Relaxed structures from a DFT study of Fe on Si's site in Si2ON2 (Cmc21)

They can include metastable forms and reference structures, such as a clean host or a free molecule. Learned potentials proposed many of the starting structures, and made any amorphous part.

A periodic cell (FeN32O16Si31, charge -1, net moment 5 μB), relaxed in DD-RSH-CAM:
80
Lattice="8.8846 -5.5009 0 -8.8846 -5.5009 0 0 -5.5009 -9.712" pbc="T T T"
Si -2.93 -12.918 -9.709
Si 2.927 -12.923 -9.71
Si -1.577 -10.188 -9.7
Si 1.587 -10.21 -9.708
Si 7.204 -10.137 -9.678
Si 2.823 -7.454 -9.711
Si -2.842 -7.416 -9.708
O -4.492 -12.594 -9.555
O 4.491 -12.546 -9.58
O 0.004 -9.937 -9.499
O -0.213 -15.186 -9.377
N 1.986 -11.694 -8.951
N 2.509 -8.982 -8.954
N 2.664 -14.357 -8.895
N -2.002 -11.68 -8.939
N 6.907 -11.668 -8.927
N -2.463 -8.921 -8.935
N 6.223 -8.928 -8.943
N 1.911 -6.311 -8.911
Si 1.587 -11.853 -7.29
Si -1.567 -11.828 -7.285
Si -5.951 -9.067 -7.269
Si -2.833 -9.063 -7.26
Si 2.841 -9.085 -7.275
Si 5.963 -9.056 -7.263
Si -1.568 -6.292 -7.272
Si 1.575 -6.336 -7.283
O 0.005 -12.119 -7.098
O -4.385 -9.343 -6.961
O 4.406 -9.329 -6.978
O -0.007 -6.539 -6.998
N -2.467 -13.068 -6.511
N 2.481 -13.088 -6.505
N -6.86 -10.341 -6.524
N -1.931 -10.324 -6.516
N 1.959 -10.35 -6.528
N 6.873 -10.31 -6.512
N -2.438 -7.566 -6.505
N 2.435 -7.601 -6.506
Si 1.596 -10.204 -4.856
Si -6.012 -7.458 -4.859
Si 2.875 -7.447 -4.869
Si -1.571 -4.676 -4.86
Si 1.592 -4.703 -4.873
Si -1.551 -10.179 -4.847
Si -2.856 -7.43 -4.849
Si 6.028 -7.42 -4.848
O 4.451 -7.159 -4.658
O 0.01 -4.437 -4.679
O 0.021 -9.922 -4.633
O -4.434 -7.191 -4.64
N -1.982 -11.661 -4.08
N 1.966 -11.721 -4.134
N -6.421 -8.95 -4.093
N -2.435 -8.918 -4.082
N 2.506 -8.941 -4.126
N 6.457 -8.908 -4.083
N -1.989 -6.161 -4.08
N 1.986 -6.194 -4.093
Si 2.889 -9.089 -2.459
Si -7.298 -6.329 -2.464
Si -2.874 -9.07 -2.428
Si -1.577 -6.325 -2.419
Si 1.585 -6.347 -2.429
Si 7.315 -6.308 -2.415
Si -2.836 -3.561 -2.424
Si 2.851 -3.586 -2.43
O 0.002 -12.081 -2.246
O -4.451 -9.333 -2.246
O 4.477 -9.307 -2.242
O 0 -6.596 -2.236
N 2.004 -10.347 -1.825
N -6.456 -7.611 -1.671
N -2.475 -7.577 -1.653
N 2.474 -7.597 -1.665
N 1.98 -4.853 -1.662
N -1.97 -4.83 -1.651
N -2.026 -10.336 -1.647
N 6.469 -7.587 -1.648
Fe -7.376 -4.619 -0.007

A periodic cell (FeN32O16Si31, charge -2, net moment 4 μB), relaxed in DD-RSH-CAM with forces of up to 0.10 eV/Å left:
80
Lattice="8.8846 -5.5009 0 -8.8846 -5.5009 0 0 -5.5009 -9.712" pbc="T T T"
Fe 1.441 -15.592 -9.69
Si -2.956 -12.918 -9.711
Si 2.956 -12.945 -9.706
Si -1.574 -10.188 -9.697
Si 1.6 -10.227 -9.701
Si 7.193 -10.098 -9.672
Si 2.805 -7.453 -9.707
Si -2.833 -7.397 -9.709
O -4.507 -12.566 -9.583
O 4.513 -12.483 -9.601
O 0.009 -9.951 -9.495
O -0.304 -14.998 -9.366
N 1.99 -11.714 -8.952
N 2.535 -9.009 -8.957
N -2.011 -11.683 -8.941
N 6.936 -11.656 -8.932
N -6.102 -8.859 -8.891
N -2.459 -8.912 -8.934
N 6.128 -8.939 -8.95
N 1.886 -6.369 -8.899
Si 1.595 -11.87 -7.292
Si -1.561 -11.834 -7.29
Si -5.922 -9.074 -7.282
Si -2.825 -9.059 -7.256
Si 2.83 -9.09 -7.269
Si 5.937 -9.054 -7.264
Si -1.556 -6.277 -7.274
Si 1.579 -6.337 -7.297
O 0.007 -12.13 -7.102
O -0.006 -6.513 -6.96
O -4.36 -9.347 -6.903
O 4.392 -9.329 -6.933
N -2.47 -13.067 -6.514
N 2.483 -13.103 -6.503
N 1.955 -10.362 -6.526
N -6.836 -10.349 -6.524
N -1.913 -10.322 -6.522
N 6.859 -10.302 -6.512
N -2.426 -7.558 -6.508
N 2.42 -7.611 -6.498
Si -1.54 -10.182 -4.85
Si -6.016 -7.471 -4.861
Si 2.874 -7.458 -4.87
Si -2.854 -7.428 -4.853
Si -1.569 -4.674 -4.863
Si 1.601 -4.715 -4.883
Si 1.609 -10.217 -4.844
Si 6.026 -7.418 -4.849
O 4.452 -7.153 -4.664
O 0.014 -4.441 -4.69
O 0.029 -9.925 -4.632
O -4.432 -7.199 -4.642
N -1.985 -11.659 -4.083
N 1.955 -11.747 -4.146
N -6.419 -8.963 -4.093
N -2.425 -8.916 -4.088
N 2.524 -8.948 -4.131
N 6.462 -8.906 -4.082
N -1.991 -6.158 -4.078
N 1.987 -6.202 -4.093
Si -7.302 -6.321 -2.457
Si -2.875 -9.072 -2.433
Si 2.874 -9.107 -2.445
Si 1.598 -6.356 -2.425
Si -1.572 -6.328 -2.416
Si 7.317 -6.307 -2.413
Si -2.841 -3.561 -2.42
Si 2.845 -3.587 -2.428
O -0.007 -12.114 -2.269
O -4.452 -9.331 -2.26
O 4.479 -9.314 -2.244
O 0.005 -6.596 -2.241
N 1.976 -10.347 -1.88
N -6.465 -7.621 -1.673
N -2.476 -7.579 -1.654
N 2.5 -7.589 -1.671
N 1.981 -4.859 -1.66
N -2.038 -10.339 -1.648
N 6.473 -7.589 -1.649
N -1.966 -4.831 -1.65

A periodic cell (FeN32O16Si31, charge -3, net moment 3 μB), relaxed in DD-RSH-CAM with forces of up to 0.27 eV/Å left:
80
Lattice="8.8846 -5.5009 0 -8.8846 -5.5009 0 0 -5.5009 -9.712" pbc="T T T"
Fe 1.092 -15.57 -9.695
Si 2.871 -12.968 -9.705
Si 2.823 -7.425 -9.701
O -4.459 -12.666 -9.581
O 4.439 -12.586 -9.605
Si 7.451 -10.16 -9.619
O -0.011 -9.931 -9.54
N -2.533 -14.431 -8.97
N -1.995 -11.686 -8.967
N 1.961 -11.689 -8.962
N 6.882 -11.722 -9.006
N 2.504 -8.986 -8.966
N -2.495 -8.936 -8.976
N 2.566 -14.371 -8.91
N 1.954 -6.309 -8.895
O 8.531 -10.183 -8.35
Si -1.396 -6.163 -7.399
Si -1.58 -11.812 -7.305
Si 1.588 -11.848 -7.297
Si -5.983 -9.076 -7.32
Si 2.869 -9.077 -7.293
Si 6.018 -9.074 -7.301
Si -2.833 -9.003 -7.287
Si 1.604 -6.336 -7.302
O -0.004 -12.073 -7.102
O 4.444 -9.324 -7.064
O -4.394 -9.283 -7.002
O 0.058 -6.683 -6.895
N -2.381 -7.514 -6.571
N -2.46 -13.068 -6.532
N 2.45 -13.096 -6.509
N -6.821 -10.356 -6.504
N 1.996 -10.351 -6.53
N -1.96 -10.309 -6.546
N 6.821 -10.335 -6.474
N 2.489 -7.606 -6.504
Si -1.56 -10.178 -4.879
Si 1.606 -10.207 -4.858
Si -6.011 -7.457 -4.873
Si 2.881 -7.455 -4.868
Si -2.831 -7.421 -4.928
Si 6.032 -7.433 -4.868
Si -1.579 -4.692 -4.868
Si 1.599 -4.705 -4.883
O 0.02 -9.939 -4.684
O -4.422 -7.194 -4.697
O 4.46 -7.168 -4.651
O 0.01 -4.443 -4.681
N -1.982 -11.668 -4.117
N 1.979 -11.72 -4.128
N -6.426 -8.942 -4.094
N -2.434 -8.912 -4.118
N 2.493 -8.938 -4.12
N 6.441 -8.922 -4.095
N -1.986 -6.174 -4.089
N 1.998 -6.191 -4.092
Si -2.852 -9.095 -2.445
Si 2.821 -9.111 -2.43
Si -7.326 -6.304 -2.443
Si -1.581 -6.329 -2.438
Si 1.593 -6.333 -2.433
Si 7.291 -6.308 -2.432
Si -2.886 -3.575 -2.444
Si 2.854 -3.557 -2.431
O -0.026 -12.153 -2.3
O -4.447 -9.306 -2.276
O 4.428 -9.345 -2.257
O 0.002 -6.565 -2.245
N 1.889 -10.317 -1.822
N -2.032 -10.355 -1.67
N -6.455 -7.588 -1.671
N -2.45 -7.591 -1.682
N 2.457 -7.586 -1.677
N 6.415 -7.597 -1.697
N -1.998 -4.838 -1.676
N 1.984 -4.835 -1.673
Si -2.895 -7.458 -0.023
Si -1.597 -4.685 -0.015
Si 1.582 -4.7 -0.005
Si -2.89 -1.925 -0.037

A periodic cell (FeN32O16Si31, charge -4, net moment 2 μB), relaxed in DD-RSH-CAM with forces of up to 0.16 eV/Å left:
80
Lattice="8.8846 -5.5009 0 -8.8846 -5.5009 0 0 -5.5009 -9.712" pbc="T T T"
Si 2.875 -12.975 -9.686
Si 2.83 -7.423 -9.697
Fe 1.008 -15.678 -9.649
O -4.434 -12.715 -9.592
O 4.46 -12.596 -9.58
O -0.008 -9.934 -9.547
N -2.443 -14.449 -8.97
N -1.99 -11.681 -8.978
N 1.977 -11.674 -8.955
N 6.971 -11.675 -9.012
N 2.507 -8.979 -8.971
N -2.475 -8.916 -8.985
N 2.498 -14.362 -8.894
N 1.954 -6.314 -8.914
O 0.049 -5.108 -7.872
Si -1.247 -6.16 -7.388
Si 1.358 -6.206 -7.357
Si -1.582 -11.813 -7.314
Si 1.597 -11.826 -7.293
Si -6.006 -9.081 -7.31
Si 6.026 -9.105 -7.322
Si -2.848 -8.984 -7.301
Si 2.856 -9.015 -7.286
O -0.002 -12.064 -7.11
O 4.443 -9.323 -7.103
O -4.406 -9.294 -7.047
O 0.019 -7.014 -6.727
N -2.461 -13.081 -6.554
N -1.97 -10.307 -6.568
N -2.453 -7.496 -6.594
N 2.454 -13.076 -6.501
N -6.771 -10.358 -6.45
N 1.991 -10.323 -6.532
N 6.832 -10.346 -6.481
N 2.485 -7.545 -6.542
Si -2.853 -7.409 -4.957
Si -1.575 -10.172 -4.905
Si 1.593 -10.175 -4.864
Si -6.025 -7.431 -4.863
Si 2.858 -7.428 -4.915
Si 6.014 -7.441 -4.896
Si -1.582 -4.695 -4.877
Si 1.607 -4.698 -4.869
O 0 -9.935 -4.684
O -4.438 -7.179 -4.667
O 4.45 -7.175 -4.659
O 0.006 -4.454 -4.67
N -1.989 -11.676 -4.158
N 1.972 -11.684 -4.123
N -6.458 -8.908 -4.082
N -2.462 -8.91 -4.15
N 2.468 -8.906 -4.117
N 6.436 -8.92 -4.102
N -1.999 -6.175 -4.094
N 2.009 -6.175 -4.074
Si -2.884 -9.078 -2.487
Si 7.276 -6.319 -2.479
Si 2.803 -9.09 -2.422
Si -7.331 -6.267 -2.433
Si -1.581 -6.328 -2.449
Si 1.601 -6.322 -2.427
Si -2.895 -3.565 -2.447
Si 2.827 -3.53 -2.43
O -0.037 -12.124 -2.325
O -4.472 -9.27 -2.293
O 4.419 -9.326 -2.268
O 0.003 -6.552 -2.247
N -2.1 -10.371 -1.751
N 1.876 -10.29 -1.793
N -6.461 -7.563 -1.672
N -2.434 -7.604 -1.689
N 2.469 -7.564 -1.662
N 6.418 -7.59 -1.697
N -2.006 -4.835 -1.683
N 1.978 -4.819 -1.669
Si -1.374 -10.149 -0.105
Si -2.862 -7.479 -0.021
Si -1.596 -4.675 -0.021
Si 1.591 -4.69 0.001
Si -2.847 -1.879 -0.015

A periodic cell (FeN32O16Si31, charge -4, net moment 4 μB), relaxed in DD-RSH-CAM with forces of up to 0.11 eV/Å left:
80
Lattice="8.8846 -5.5009 0 -8.8846 -5.5009 0 0 -5.5009 -9.712" pbc="T T T"
Si 2.894 -12.959 -9.698
Si 2.812 -7.416 -9.699
Fe 1.063 -15.569 -9.626
O -4.452 -12.692 -9.599
O 4.473 -12.587 -9.59
O -0.007 -9.942 -9.542
N -2.482 -14.447 -8.962
N -1.998 -11.683 -8.975
N 1.98 -11.677 -8.961
N 6.974 -11.671 -9.001
N 2.506 -8.98 -8.979
N -2.469 -8.914 -8.983
N 2.529 -14.349 -8.896
N 1.917 -6.318 -8.922
O 0.024 -5.119 -7.801
Si -1.254 -6.17 -7.369
Si 1.334 -6.22 -7.36
Si -1.582 -11.816 -7.313
Si 1.597 -11.829 -7.297
Si -5.993 -9.088 -7.304
Si 6.008 -9.107 -7.31
Si -2.841 -8.99 -7.298
Si 2.844 -9.014 -7.292
O 0 -12.078 -7.119
O 4.426 -9.321 -7.087
O -4.399 -9.308 -7.049
O 0.006 -7.068 -6.746
N -2.464 -13.08 -6.551
N -1.962 -10.309 -6.563
N -2.467 -7.503 -6.586
N 2.463 -13.079 -6.51
N -6.766 -10.365 -6.459
N 6.801 -10.355 -6.47
N 1.979 -10.324 -6.539
N 2.479 -7.543 -6.548
Si -2.86 -7.409 -4.95
Si -1.57 -10.169 -4.899
Si 1.594 -10.176 -4.868
Si -6.03 -7.437 -4.868
Si 2.862 -7.424 -4.926
Si 6.019 -7.438 -4.892
Si -1.587 -4.696 -4.878
Si 1.606 -4.703 -4.88
O 0.004 -9.925 -4.674
O -4.445 -7.183 -4.66
O 4.453 -7.169 -4.662
O 0.005 -4.465 -4.681
N -1.984 -11.673 -4.153
N 1.959 -11.695 -4.141
N -6.46 -8.915 -4.088
N -2.464 -8.91 -4.145
N 2.485 -8.907 -4.136
N 6.449 -8.914 -4.098
N -2.004 -6.175 -4.088
N 2.008 -6.178 -4.079
Si -2.889 -9.078 -2.483
Si 7.282 -6.311 -2.473
Si 2.828 -9.091 -2.447
Si -7.321 -6.27 -2.446
Si -1.582 -6.331 -2.445
Si 1.6 -6.328 -2.433
Si -2.874 -3.56 -2.445
Si 2.823 -3.533 -2.435
O -0.03 -12.098 -2.316
O -4.476 -9.272 -2.293
O 4.44 -9.31 -2.274
O 0.003 -6.564 -2.249
N 1.932 -10.303 -1.828
N -2.107 -10.369 -1.741
N -6.471 -7.572 -1.676
N -2.441 -7.603 -1.683
N 2.474 -7.57 -1.669
N 6.439 -7.59 -1.69
N -1.997 -4.836 -1.679
N 1.976 -4.824 -1.674
Si -1.397 -10.136 -0.09
Si -2.884 -7.475 -0.016
Si -1.594 -4.679 -0.016
Si 1.59 -4.692 -0.004
Si -2.832 -1.874 -0.013

A periodic cell (FeN32O16Si31, charge +2, net moment 2 μB), relaxed in HSE06:
80
Lattice="8.8846 -5.5009 0 -8.8846 -5.5009 0 0 -5.5009 -9.712" pbc="T T T"
Si -1.562 -10.19 -9.706
Si 7.179 -10.137 -9.701
O 4.493 -12.599 -9.515
O -4.481 -12.5 -9.492
O -0.178 -15.147 -9.396
O 0.009 -9.863 -9.447
N -2.656 -14.424 -8.951
N 1.956 -11.702 -8.958
N 6.937 -11.668 -8.957
N 2.512 -8.966 -8.962
N -2.467 -8.933 -8.953
N 2.573 -14.356 -8.902
N -1.954 -11.687 -8.944
N 1.932 -6.268 -8.937
Si -1.569 -11.843 -7.274
Si 1.56 -11.846 -7.278
Si -2.81 -9.082 -7.279
Si 2.867 -9.103 -7.267
Si 5.977 -9.072 -7.256
Si -1.593 -6.312 -7.286
Si -5.946 -9.076 -7.187
Si 1.562 -6.352 -7.205
O 0.003 -12.203 -7.059
O -4.396 -9.442 -7.068
O -0.004 -6.648 -7.094
O 4.418 -9.417 -6.968
N -2.511 -13.067 -6.517
N 2.519 -13.068 -6.527
N -6.916 -10.325 -6.538
N -1.901 -10.322 -6.521
N 1.914 -10.328 -6.542
N 6.929 -10.313 -6.531
N -2.487 -7.569 -6.526
N 2.502 -7.584 -6.522
Si 1.555 -10.179 -4.871
Si -5.993 -7.429 -4.857
Si -2.861 -7.417 -4.852
Si 2.894 -7.417 -4.858
Si -1.577 -4.672 -4.859
Si 1.561 -4.676 -4.853
Si -1.562 -10.166 -4.843
Si 6.026 -7.418 -4.842
O 0.008 -9.831 -4.567
O -4.437 -7.095 -4.606
O 4.451 -7.097 -4.583
O 0.001 -4.349 -4.635
N -1.932 -11.678 -4.094
N 1.918 -11.711 -4.147
N -6.386 -8.941 -4.116
N -2.501 -8.927 -4.1
N 2.521 -8.946 -4.128
N 6.396 -8.932 -4.095
N -1.942 -6.177 -4.098
N 1.939 -6.192 -4.115
Si 2.968 -9.033 -2.496
Si -7.333 -6.41 -2.504
Si 2.866 -3.618 -2.454
Si -2.889 -9.065 -2.434
Si -1.57 -6.343 -2.428
Si 1.549 -6.347 -2.449
Si 7.293 -6.302 -2.422
Si -2.815 -3.589 -2.424
O -4.46 -9.389 -2.179
O -0.001 -6.7 -2.186
O 0.002 -12.04 -2.138
O 4.482 -9.412 -2.144
N 2.027 -10.355 -1.785
N -2.002 -10.316 -1.663
N -6.423 -7.599 -1.684
N -2.519 -7.563 -1.666
N 2.505 -7.588 -1.688
N 6.441 -7.587 -1.671
N -1.916 -4.833 -1.667
N 1.94 -4.846 -1.681
Fe 1.455 -10.111 -0.024
Si -2.898 -7.395 0.001
Si 2.939 -7.331 -0.048
Si 1.555 -4.695 -0.015
Si 2.908 -2.004 -0.037
Si -2.81 -1.934 -0.008

A periodic cell (FeN32O16Si31, charge +1, net moment 3 μB), relaxed in HSE06 with forces of up to 0.15 eV/Å left:
80
Lattice="8.8846 -5.5009 0 -8.8846 -5.5009 0 0 -5.5009 -9.712" pbc="T T T"
Si -2.897 -12.895 -9.709
Si -1.571 -10.172 -9.698
Si 7.211 -10.126 -9.687
O -4.476 -12.499 -9.502
O 4.469 -12.532 -9.539
O 0.005 -9.851 -9.451
O -0.17 -15.128 -9.364
N 1.945 -11.704 -8.969
N 6.941 -11.665 -8.954
N 2.507 -8.954 -8.963
N 6.222 -8.922 -8.951
N 1.906 -6.279 -8.951
N 2.634 -14.415 -8.933
N -1.958 -11.678 -8.942
N -2.499 -8.923 -8.947
Si 1.561 -11.861 -7.296
Si -1.568 -11.836 -7.274
Si -5.953 -9.082 -7.264
Si -2.837 -9.077 -7.266
Si 2.857 -9.104 -7.27
Si 5.973 -9.069 -7.259
Si -1.585 -6.31 -7.286
Si 1.566 -6.345 -7.223
O -0.002 -12.199 -7.052
O -0.003 -6.647 -7.075
O -4.398 -9.418 -6.969
O 4.413 -9.41 -6.964
N -2.514 -13.061 -6.519
N 2.516 -13.077 -6.539
N -6.904 -10.334 -6.544
N -1.898 -10.314 -6.522
N 1.912 -10.337 -6.548
N 6.925 -10.309 -6.529
N -2.481 -7.562 -6.52
N 2.49 -7.59 -6.521
Si 1.561 -10.193 -4.875
Si -5.993 -7.444 -4.878
Si -2.861 -7.412 -4.851
Si 2.884 -7.428 -4.858
Si -1.567 -4.667 -4.86
Si 1.58 -4.683 -4.868
Si -1.561 -10.165 -4.844
Si 6.024 -7.417 -4.844
O 0.011 -9.847 -4.568
O -4.437 -7.1 -4.605
O 4.446 -7.113 -4.59
O 0.013 -4.359 -4.646
N 1.925 -11.723 -4.152
N -1.947 -11.671 -4.089
N 2.516 -8.956 -4.127
N -6.382 -8.947 -4.115
N -2.487 -8.92 -4.095
N 6.414 -8.923 -4.093
N -1.946 -6.168 -4.093
N 1.946 -6.195 -4.11
Si 2.954 -9.044 -2.485
Si -7.325 -6.408 -2.501
Si 2.87 -3.617 -2.453
Si -2.877 -9.064 -2.428
Si 1.562 -6.351 -2.44
Si -1.568 -6.332 -2.423
Si 7.294 -6.302 -2.417
Si -2.82 -3.579 -2.423
O 0.001 -12.065 -2.167
O -4.45 -9.385 -2.187
O 4.481 -9.412 -2.174
O 0 -6.683 -2.192
N 2.018 -10.36 -1.784
N -1.984 -10.311 -1.655
N -6.415 -7.601 -1.687
N -2.51 -7.559 -1.664
N 2.493 -7.6 -1.682
N 6.433 -7.581 -1.665
N -1.92 -4.823 -1.661
N 1.943 -4.843 -1.681
Si 2.912 -7.413 -0.01
Si 1.56 -4.703 -0.009
Fe -7.402 -4.621 -0.009
Si 2.902 -1.985 -0.036
Si -2.849 -1.912 -0.001

A periodic cell (FeN32O16Si31, net moment 4 μB), relaxed in HSE06 with forces of up to 0.13 eV/Å left:
80
Lattice="8.8846 -5.5009 0 -8.8846 -5.5009 0 0 -5.5009 -9.712" pbc="T T T"
Si -2.916 -12.901 -9.705
Si -1.57 -10.174 -9.698
Si -2.854 -7.418 -9.706
Si 7.242 -10.147 -9.649
O -4.486 -12.54 -9.499
O 4.471 -12.529 -9.527
O 0.007 -9.863 -9.465
O -0.137 -15.209 -9.217
N 2.6 -14.383 -8.961
N 1.95 -11.691 -8.972
N 2.526 -8.969 -8.978
N 1.843 -6.295 -8.987
N -2.627 -14.424 -8.946
N -1.971 -11.678 -8.944
N 6.928 -11.679 -8.932
N -2.492 -8.927 -8.945
Si -1.571 -11.83 -7.278
Si 1.572 -11.848 -7.301
Si -5.988 -9.08 -7.301
Si -2.86 -9.078 -7.269
Si 2.851 -9.088 -7.292
Si 5.973 -9.062 -7.257
Si -1.591 -6.315 -7.264
Si 1.536 -6.336 -7.295
O 0 -12.167 -7.062
O -4.424 -9.411 -7.005
O 4.412 -9.387 -6.976
O -0.026 -6.627 -6.988
N -6.922 -10.331 -6.563
N -2.496 -13.061 -6.513
N 2.5 -13.079 -6.536
N -1.928 -10.318 -6.517
N 1.931 -10.333 -6.545
N 6.898 -10.311 -6.517
N -2.493 -7.571 -6.513
N 2.469 -7.578 -6.547
Si 1.582 -10.19 -4.869
Si -6.003 -7.445 -4.874
Si 2.872 -7.429 -4.881
Si -1.57 -4.665 -4.857
Si 1.578 -4.687 -4.89
Si -1.558 -10.165 -4.845
Si -2.863 -7.42 -4.843
Si 6.023 -7.409 -4.841
O 0.016 -9.864 -4.597
O -4.438 -7.12 -4.606
O 4.443 -7.111 -4.623
O 0.009 -4.364 -4.648
N -1.956 -11.66 -4.076
N 1.947 -11.71 -4.132
N -6.381 -8.955 -4.123
N -2.463 -8.918 -4.08
N 2.513 -8.944 -4.122
N 6.43 -8.909 -4.088
N -1.958 -6.165 -4.089
N 1.949 -6.192 -4.122
Si 2.931 -9.066 -2.458
Si -7.29 -6.375 -2.466
Si 1.572 -6.347 -2.451
Si 2.88 -3.616 -2.454
Si -2.858 -9.074 -2.413
Si -1.57 -6.33 -2.421
Si 7.325 -6.304 -2.407
Si -2.819 -3.565 -2.42
O 0.019 -12.109 -2.193
O -4.431 -9.414 -2.204
O 4.492 -9.372 -2.195
O 0.002 -6.673 -2.205
N 2.039 -10.366 -1.753
N -6.399 -7.618 -1.699
N -2.502 -7.562 -1.656
N 2.507 -7.579 -1.695
N 6.443 -7.569 -1.654
N -1.926 -4.821 -1.66
N 1.95 -4.843 -1.689
N -1.936 -10.305 -1.631
Si 2.907 -7.404 -0.02
Fe -7.399 -4.656 -0.043
Si 1.575 -4.692 -0.015
Si 2.851 -1.956 -0.028

A periodic cell (FeN32O16Si31, charge +1, net moment 3 μB), relaxed in DD-RSH-CAM with forces of up to 0.14 eV/Å left:
80
Lattice="8.8846 -5.5009 0 -8.8846 -5.5009 0 0 -5.5009 -9.712" pbc="T T T"
Fe 1.459 -15.549 -9.698
Si -2.904 -12.902 -9.704
Si 2.927 -12.917 -9.71
Si -1.573 -10.187 -9.693
Si 7.147 -10.142 -9.683
O 4.484 -12.578 -9.591
O -4.488 -12.547 -9.533
O 0.006 -9.924 -9.49
O -0.239 -15.217 -9.398
N 1.985 -11.698 -8.955
N 2.482 -8.968 -8.952
N 2.648 -14.375 -8.897
N -1.992 -11.676 -8.929
N 6.88 -11.668 -8.936
N -2.458 -8.922 -8.933
N 6.208 -8.917 -8.94
N 1.97 -6.284 -8.912
Si 1.572 -11.855 -7.294
Si -1.568 -11.83 -7.272
Si -5.932 -9.055 -7.257
Si -2.82 -9.067 -7.259
Si 2.852 -9.102 -7.268
Si 5.969 -9.058 -7.253
Si -1.591 -6.297 -7.288
Si 1.572 -6.337 -7.192
O 0.003 -12.132 -7.088
O 0.002 -6.57 -7.131
O -4.38 -9.35 -6.978
O 4.407 -9.341 -6.981
N -2.476 -13.07 -6.506
N 2.487 -13.082 -6.516
N -6.857 -10.336 -6.528
N -1.925 -10.324 -6.508
N 1.945 -10.346 -6.536
N 6.891 -10.314 -6.517
N -2.429 -7.569 -6.503
N 2.456 -7.602 -6.503
Si 1.569 -10.203 -4.878
Si -5.992 -7.452 -4.875
Si 2.886 -7.435 -4.856
Si -1.569 -4.679 -4.86
Si 1.588 -4.69 -4.865
Si -1.563 -10.176 -4.841
Si -2.85 -7.423 -4.849
Si 6.034 -7.428 -4.842
O 0.015 -4.431 -4.685
O 0.014 -9.914 -4.603
O -4.43 -7.169 -4.636
O 4.452 -7.178 -4.626
N -1.975 -11.667 -4.078
N 1.96 -11.719 -4.144
N -6.417 -8.937 -4.099
N -2.451 -8.915 -4.082
N 2.486 -8.945 -4.122
N 6.454 -8.917 -4.081
N -1.976 -6.163 -4.08
N 1.982 -6.189 -4.096
Si 2.963 -9.015 -2.5
Si -7.332 -6.411 -2.517
Si -2.882 -9.054 -2.43
Si -1.576 -6.327 -2.419
Si 1.564 -6.342 -2.437
Si 7.28 -6.292 -2.413
Si -2.807 -3.575 -2.422
Si 2.857 -3.61 -2.449
O -0.002 -11.984 -2.196
O 4.488 -9.355 -2.215
O -4.46 -9.312 -2.222
O -0.002 -6.62 -2.223
N 2.064 -10.371 -1.806
N -6.458 -7.604 -1.672
N 2.456 -7.612 -1.666
N 6.472 -7.593 -1.654
N 1.973 -4.852 -1.667
N -2.05 -10.326 -1.647
N -2.487 -7.567 -1.65
N -1.954 -4.834 -1.646
Si 1.567 -4.722 -0.003
Si 2.899 -2.028 -0.034
Si -2.844 -1.931 0

A periodic cell (FeN32O16Si31, net moment 4 μB), relaxed in DD-RSH-CAM with forces of up to 0.20 eV/Å left:
80
Lattice="8.8846 -5.5009 0 -8.8846 -5.5009 0 0 -5.5009 -9.712" pbc="T T T"
Si -2.923 -12.913 -9.708
Si 2.931 -12.918 -9.707
Si -1.572 -10.19 -9.692
Si 1.582 -10.209 -9.71
Fe -7.391 -10.122 -9.662
Si 7.18 -10.138 -9.675
Si 2.837 -7.461 -9.699
Si -2.835 -7.422 -9.706
O -4.488 -12.583 -9.567
O 4.493 -12.561 -9.602
O 0.007 -9.932 -9.492
O -0.218 -15.189 -9.405
N 1.987 -11.696 -8.957
N 2.512 -8.983 -8.957
N 2.662 -14.364 -8.903
N -1.997 -11.681 -8.934
N 6.904 -11.669 -8.926
N -2.461 -8.922 -8.932
N 6.216 -8.924 -8.937
N 1.919 -6.306 -8.916
Si 1.579 -11.858 -7.298
Si -1.567 -11.832 -7.279
Si -5.942 -9.07 -7.267
Si -2.828 -9.065 -7.257
Si 2.847 -9.09 -7.278
Si 5.961 -9.06 -7.255
Si -1.571 -6.295 -7.27
Si 1.57 -6.337 -7.279
O 0.004 -12.129 -7.091
O -4.383 -9.351 -6.968
O 4.405 -9.335 -6.966
O -0.007 -6.546 -7.015
N -2.475 -13.069 -6.507
N 2.488 -13.086 -6.515
N 1.953 -10.351 -6.537
N -6.866 -10.337 -6.531
N -1.925 -10.325 -6.513
N 6.877 -10.312 -6.51
N -2.441 -7.567 -6.504
N 2.433 -7.604 -6.509
Si 1.576 -10.206 -4.881
Si -5.999 -7.461 -4.873
Si 2.866 -7.435 -4.875
Si -1.57 -4.678 -4.859
Si 1.584 -4.695 -4.88
Si -1.562 -10.179 -4.845
Si -2.854 -7.426 -4.849
Si 6.02 -7.428 -4.846
O 0.01 -4.426 -4.673
O 0.015 -9.926 -4.609
O -4.433 -7.177 -4.633
O 4.44 -7.181 -4.636
N -1.989 -11.666 -4.079
N 1.964 -11.718 -4.143
N -6.425 -8.941 -4.097
N -2.441 -8.916 -4.082
N 2.48 -8.944 -4.119
N 6.451 -8.914 -4.079
N -1.983 -6.163 -4.078
N 1.98 -6.188 -4.096
Si 2.955 -9.012 -2.494
Si -7.321 -6.411 -2.507
Si -2.877 -9.059 -2.428
Si -1.573 -6.329 -2.419
Si 1.573 -6.332 -2.436
Si 7.286 -6.292 -2.415
Si -2.808 -3.571 -2.419
Si 2.86 -3.593 -2.44
O -0.001 -11.987 -2.227
O -4.452 -9.326 -2.243
O 4.486 -9.346 -2.218
O 0.002 -6.612 -2.229
N 2.059 -10.365 -1.807
N -6.447 -7.599 -1.672
N -2.474 -7.574 -1.653
N 2.469 -7.597 -1.67
N 6.48 -7.591 -1.651
N 1.976 -4.844 -1.667
N -2.04 -10.329 -1.643
N -1.957 -4.835 -1.646
